First-principles data

| Crystal | Space group | System | lab value | Method | Remark | Result |
|---|---|---|---|---|---|---|
| CsPbCl2Br | P4/mmm | -3% uniaxial strain along [100] | - | DFT-PBEsol | - | hole mass (harmonic mean over directions) 0.150 m_e; energy relative to the unstrained cell 6.819 meV/atom; uniaxial stress, positive in tension -1.994 GPa |
| manganese(II) titanate-I | - | uniaxial strain ∥ [0001]: +2%, transverse dimensions constant | unstrained MnTiO3 (R-3): ordered moment = 4.529 μB (for Mn, 5 K, neutron powder diffraction) | SCAN | - | hole mass (harmonic mean over directions) 2.559 m_e; largest spin moment on one atom 4.426 μB |
| FeAsS | P21/c | - | - | DFT-PBEsol | doubtful | hole mass (harmonic mean over directions) 1.508 m_e |
| trigonal Zn3S2Se | P3m1 | pressure: 6 GPa | - | DFT-PBEsol | - | hole mass (harmonic mean over directions) 0.321 m_e |
| LiAlO2 | R-3m | - | - | PBEsol+U+D3 | doubtful | hole mass (harmonic mean over directions) 1.211 m_e |
| cuprous chloride | - | two-dimensional (2D) nanosheet | - | DFT-PBEsol | doubtful | hole mass (harmonic mean over directions) 3.197 m_e |
| KScTi2O6 | I-42m | at 12 GPa | - | DFT-PBE | - | hole mass (harmonic mean over directions) 1.025 m_e |
| trigonal HfSiC2 | P3m1 | uniaxial strain ε = +2% along [0001] | - | DFT-PBE | - | hole mass (harmonic mean over directions) 0.581 m_e |
| Al4AsPSb2 | Fmm2 | - | - | DFT (r2SCAN) | - | hole mass (harmonic mean over directions) 0.357 m_e |
| defect chalcopyrite mercury gallium selenide | - | -2% equibiaxial strain in (110) | - | WC | - | hole mass (harmonic mean over directions) 0.233 m_e |
| orthorhombic AlInScN3 | Imm2 | uniaxial strain ∥ [001]: +2.4%, transverse dimensions constant | - | AM05 | - | hole mass (harmonic mean over directions) 0.470 m_e |
| orthorhombic Al6GaPAs6 | Imm2 | under +4.5% shear between [010] and [100] | - | DFT-PBEsol | - | hole mass (harmonic mean over directions) 0.222 m_e; energy relative to the unstrained cell 4.052 meV/atom; shear stress 1.252 GPa |
| CuBiAsCl | R3m | - | - | DFT (LDA) | - | hole mass (harmonic mean over directions) 0.664 m_e |
| trigonal ordered In0.125Ga0.875Se | P3m1 | - | - | PBE+D3(BJ) | - | hole mass (harmonic mean over directions) 0.184 m_e |
| orthorhombic Ti3ZrSr4O12 | Pmmm | - | - | DFT (r2SCAN) | - | hole mass (harmonic mean over directions) 1.322 m_e |
| CuPt-ordered In0.5Al0.5P | R3m | -3.6% equibiaxial strain in (0001) | - | PW91 | - | hole mass (harmonic mean over directions) 0.280 m_e |